Simulation summary

Crystal & Symmetry & Case & Theory & Remark & Result & observed \\
\hline
SbAsTe3 & No. 12 & - & HSE06+D3 & - & volume 29 Å³ per atom & - \\
Ge6B7As6N7 & No. 174 & - & r2SCAN meta-GGA & - & density 3.84 g/cm³; energy above competing phases 14 meV/atom; cohesive energy 5.27 eV/atom & - \\
CaCu3Pt4O12 & Im-3 & - & r2SCAN meta-GGA & - & net moment 0.0 μB per atom & - \\
europium(II) metaborate & No. 60 & - & r2SCAN meta-GGA & the magnetic order is undecided & largest atomic moment 6.76 μB; magnetisation 0.96 T; lead of parallel spins over the best other order 0.0 meV per magnetic atom & - \\
TaTiCuO5 & No. 12 & - & r2SCAN meta-GGA & - & density 5.38 g/cm³; energy above competing phases 41 meV/atom; cohesive energy 6.47 eV/atom & - \\
SnTa2O6 & P-1 & - & r2SCAN meta-GGA & - & energy above competing phases 96 meV/atom & - \\
Pt3Se2S4 & P3m1 & - & HSE06 hybrid DFT & - & theoretical least direct gap 1.30 eV; theoretical band gap with spin-orbit coupling 0.82 eV & - \\
Cs2CrO4 & Cmc21 & - & r2SCAN meta-GGA & - & volume 22 Å³ per atom & Cs2CrO4 (Pnma): volume 20.71 Å³/atom (diffraction) \\
Ti3Os5Ge2 & R-3m & - & r2SCAN meta-GGA & - & density 14.51 g/cm³; energy above competing phases 1 meV/atom; cohesive energy 6.76 eV/atom & - \\
Hg2Pd6Ta3 & No. 59 & (001) surface plane & r2SCAN+rVV10 & - & surface energy 0.6 J/m² & - \\
W9O25 & No. 10 & - & HSE06 hybrid DFT & - & volume 14 Å³ per atom & - \\
MoB2O6 & No. 62 & - & r2SCAN meta-GGA & - & volume 12 Å³ per atom & - \\
AlCo5Zr4Y8 & No. 71 & - & r2SCAN meta-GGA & - & bulk modulus 68 GPa & - \\
FeLuB2 & No. 62 & - & r2SCAN meta-GGA & - & volume 11 Å³ per atom & - \\
BeB2O4 & No. 9 & - & r2SCAN meta-GGA & - & shear modulus 175 GPa; Young's modulus 424 GPa & - \\
Ga2S3 & Imm2 & - & r2SCAN+rVV10 & - & electrons' least distance to the next band, among the states near their edge 0.05 eV; electron mass in the lightest direction 0.21 mₑ; electron mass in the heaviest direction 8.63 mₑ; distance from the electrons' edge to the other spin's 0.00 eV; electrons' distance to the next band at their edge 0.11 eV; holes' least distance to the next band, among the states near their edge 0.00 eV & - \\
Rh2AuS4 & No. 10 & - & r2SCAN+rVV10 & - & energy of formation -0.4 eV per atom & - \\
Nb9Cr3S16 & No. 12 & - & r2SCAN meta-GGA & the magnetic order is undecided & largest atomic moment 3.41 μB; magnetisation 0.00 T; lead of parallel spins over the best other order -29 meV per magnetic atom & - \\
SrPbTe2 & R-3m & - & r2SCAN+rVV10 & - & density 6.37 g/cm³; cohesive energy 3.75 eV/atom & - \\
VCo3N4 & No. 215 & - & r2SCAN meta-GGA & - & density 5.70 g/cm³; energy above competing phases 91 meV/atom; cohesive energy 5.00 eV/atom; states at Fermi level 0.15 per eV per atom & - \\
Mg2GeTe4 & No. 82 & - & r2SCAN+rVV10 & - & shear modulus 15 GPa; Young's modulus 38 GPa & - \\
AlBeMgAgTe4 & No. 7 & - & HSE06 hybrid DFT & - & theoretical least direct gap 2.90 eV & - \\
GaNbMn2 & No. 63 & (001) surface plane & r2SCAN meta-GGA & - & work function 4.5 eV & - \\
lithium antimonate & No. 52 & - & HSE06 hybrid DFT & - & theoretical least direct gap 4.31 eV & - \\
GaFe & No. 123 & - & r2SCAN meta-GGA & - & shear modulus 76 GPa; Young's modulus 192 GPa & - \\
Hf3Ti3C5O & Cm & - & r2SCAN meta-GGA & - & bulk modulus 230 GPa & - \\
UO2(SeO3) & P21/m & - & r2SCAN+rVV10 & - & bulk modulus 34 GPa & - \\
ZnY2 & No. 62 & - & r2SCAN meta-GGA & - & mean energy of a set of vacancies 1.57 eV & - \\
Bi3Nb2Sc3 & No. 193 & - & r2SCAN+rVV10 & - & shear modulus 42 GPa; Young's modulus 109 GPa & - \\
Bi2Ru2O7 & Fd-3m & - & r2SCAN meta-GGA & - & theoretical band gap 0.0 eV & - \\
Ti7MoN8 & R-3m & - & r2SCAN meta-GGA & - & volume 10 Å³ per atom & - \\
K2GaAlTe4 & I-42m & - & r2SCAN+rVV10 & - & volume 32 Å³ per atom & - \\